First-principles data

Experimentally, CuAlCl4 (Pna21) at ambient pressure has a volume of 25.06 Å³/atom (293 K, diffraction).
Q: What does CHGNet 0.3.0 (machine-learned potential) give for CuAlCl4 (copper(I) tetrachloroaluminate) in Cmmm (P = 6 GPa)?
A: The volume per atom is 18.9 Å^3/atom.

Q: What does PET-OMat-S (machine-learned potential) give for CuAu-ordered GaAs0.5Sb0.5?
A: The volume per atom is 26.9 Å^3/atom.

Q: What does PW91 give for Ba2ZrPbO6 in P4/mmm (-3% uniaxial strain along [001])?
A: The volume per atom is 15.6 Å^3/atom.

Q: What does PET-OMAD-S (machine-learned potential) give for Zr2WAlN4 in Cm?
A: The volume per atom is 10.9 Å^3/atom.